DFT results

1. rock-salt indium monotelluride: DFT-PBEsol electronic DOS in a window of about ±0.4 eV centered on the Fermi energy 0.405 states/eV per atom
2. Ti7NbC4 (R3m): DFT (LDA) electronic DOS in a window of about ±0.4 eV centered on the Fermi energy 0.573 states/eV per atom
3. Cs4BiSb3N4 (Cm): TM electronic DOS in a window of about ±0.4 eV centered on the Fermi energy 0.591 states/eV per atom
4. Ru₃TiAl₂ (P3̄m1, No. 164): DFT-PBEsol electronic DOS in a window of about ±0.4 eV centered on the Fermi energy 0.636 states/eV per atom, GH 112.6 GPa, VRH-averaged elastic modulus E 289.7 GPa, highest Γ-point phonon frequency of the simulation cell 351.8 cm-1, mixing energy relative to RuAl and RuTi in the Pm3̄m structure -45.27 meV per atom, ν_VRH 0.287
5. W4Si3Ge5 (Imm2): r2SCAN+SOC electronic DOS in a window of about ±0.4 eV centered on the Fermi energy 0.175 states/eV per atom, mixing energy relative to WSi₂ and WGe₂ in the I4/mmm structure 25.73 meV per atom
6. CaNiIn₂ (Cmcm, No. 63): optPBE-vdW electronic DOS in a window of about ±0.4 eV centered on the Fermi energy 0.503 states/eV per atom
7. BaLaPd₂P₂ (C2/m, No. 12): DFT (LDA) electronic DOS in a window of about ±0.4 eV centered on the Fermi energy 0.339 states/eV per atom
8. Mg3Pt6CoNi2 (C2/m): PBEsol+SOC electronic DOS in a window of about ±0.4 eV centered on the Fermi energy 0.908 states/eV per atom, maximum local spin moment 1.866 μB, maximum absolute site-resolved orbital moment m_orb 0.121 μB
9. Nb₁₀PbSi (C2/m, No. 12): HSE12s electronic DOS in a window of about ±0.4 eV centered on the Fermi energy 0.635 states/eV per atom
10. Ca₃La₃AlGa₂Si₃ (C2, No. 5): WC electronic DOS in a window of about ±0.4 eV centered on the Fermi energy 0.576 states/eV per atom
11. CrNiAuPd (Pmmm): DFT (r2SCAN) electronic DOS in a window of about ±0.4 eV centered on the Fermi energy 0.922 states/eV per atom, spin polarization near the Fermi level 78.60 %, highest Γ-point phonon frequency of the simulation cell 259.0 cm-1, maximum local spin moment 3.521 μB, mixing energy relative to CrAu₂Pd and CrNi₂Pd in the P4/mmm structure 36.80 meV per atom
12. ZrAuIn (P6̄m2, No. 187): WC (remark: doubtful: the cell's symmetry or starting geometry may have kept it from a lower structure) electronic DOS in a window of about ±0.4 eV centered on the Fermi energy 0.624 states/eV per atom
13. 3R-niobium diselenide: r2SCAN+D3(BJ)-ATM electronic DOS in a window of about ±0.4 eV centered on the Fermi energy 0.716 states/eV per atom
14. LuMn₂Ge₂ (Fmmm, No. 69): DFT (r2SCAN) electronic DOS in a window of about ±0.4 eV centered on the Fermi energy 0.547 states/eV per atom, spin polarization near the Fermi level -33.18 %, maximum local spin moment 3.617 μB; vs expt.: LuMn2Ge2 (I4/mmm): ordered moment 2.32 μB (polycrystal, for Mn, 2 K, neutron powder diffraction)
15. titanium(III) oxide (C2/m, No. 12): DFT (r2SCAN) electronic DOS in a window of about ±0.4 eV centered on the Fermi energy 0.511 states/eV per atom
16. Ti₆TaMoGe₄ (C2/m, No. 12): LAK electronic DOS in a window of about ±0.4 eV centered on the Fermi energy 0.682 states/eV per atom
17. Au₉CdIn₂ (P3̄m1, No. 164): DFT-PBEsol electronic DOS in a window of about ±0.4 eV centered on the Fermi energy 0.314 states/eV per atom
18. PtTiNb₂S₈ (P3m1, No. 156): rVV10 electronic DOS in a window of about ±0.4 eV centered on the Fermi energy 0.412 states/eV per atom
19. FeB-type titanium monoboride: DFT (r2SCAN) electronic DOS in a window of about ±0.4 eV centered on the Fermi energy 0.492 states/eV per atom
20. Ir₄Pt (I4/m, No. 87): AM05 electronic DOS in a window of about ±0.4 eV centered on the Fermi energy 1.045 states/eV per atom
21. MgIn₅O₈ (F4̄3m, No. 216): DFT (r2SCAN) electronic DOS in a window of about ±0.4 eV centered on the Fermi energy 0.078 states/eV per atom, highest Γ-point phonon frequency of the simulation cell 530.4 cm-1
22. Ge₅Pb₃C₆ (Cm, No. 8): optB88-vdW electronic DOS in a window of about ±0.4 eV centered on the Fermi energy 0.255 states/eV per atom
23. CuPtSn8 (C222): hybrid DFT (HSE06) electronic DOS in a window of about ±0.4 eV centered on the Fermi energy 0.336 states/eV per atom, highest Γ-point phonon frequency of the simulation cell 156.4 cm-1, mixing energy relative to PtSn₄ and CuSn₄ in the Ccce structure 7.726 meV per atom
24. Hf2ScCu3Al6 (C2/m): r2SCAN+SOC electronic DOS in a window of about ±0.4 eV centered on the Fermi energy 0.374 states/eV per atom, mixing energy relative to HfCuAl₂ and ScCuAl₂ in the P4/mmm structure -3.042 meV per atom
25. PtMgIn (F4̄3m, No. 216): DFT (r2SCAN) electronic DOS in a window of about ±0.4 eV centered on the Fermi energy 0.413 states/eV per atom, highest Γ-point phonon frequency of the simulation cell 242.0 cm-1
26. TaTi₅C₆ (P3̄m1, No. 164): PBEsol+SOC electronic DOS in a window of about ±0.4 eV centered on the Fermi energy 0.223 states/eV per atom
27. CrC (Fm-3m): DFT-PBEsol electronic DOS in a window of about ±0.4 eV centered on the Fermi energy 0.953 states/eV per atom, spin polarization near the Fermi level 34.79 %, highest Γ-point phonon frequency of the simulation cell 612.2 cm-1, maximum local spin moment 0.878 μB
28. TiIrPt₂ (P4/mmm, No. 123): BLYP electronic DOS in a window of about ±0.4 eV centered on the Fermi energy 0.535 states/eV per atom
29. Ga2Al4N5P (P3m1), +0.75% biaxial strain in the (11-20) plane: HSEsol+SOC electronic DOS in a window of about ±0.4 eV centered on the Fermi energy 0.035 states/eV per atom, energy difference ΔE with respect to the unstrained lattice 1.338 meV per atom, average in-plane stress (σxx + σyy)/2 (tensile > 0) 2.568 GPa
30. HfTi₃Mo₂Pt₂ (I4mm, No. 107): DFT-PBEsol electronic DOS in a window of about ±0.4 eV centered on the Fermi energy 0.690 states/eV per atom, GH 59.59 GPa, VRH-averaged elastic modulus E 162.3 GPa, highest Γ-point phonon frequency of the simulation cell 299.1 cm-1, mixing energy relative to Hf₂MoPt and Ti₂MoPt in the P4/mmm structure 17.87 meV per atom, ν_VRH 0.362
31. La₂Pt₄ZnAg₃ (C222, No. 21): r2SCAN+D3(BJ) electronic DOS in a window of about ±0.4 eV centered on the Fermi energy 0.364 states/eV per atom, mixing energy relative to LaPt₂Zn₂ and LaPt₂Ag₂ in the I4/mmm structure 5.135 meV per atom
32. BaSr₂Ca₂Mg (I4̄m2, No. 119): hybrid DFT (HSE06) electronic DOS in a window of about ±0.4 eV centered on the Fermi energy 0.955 states/eV per atom, highest Γ-point phonon frequency of the simulation cell 170.7 cm-1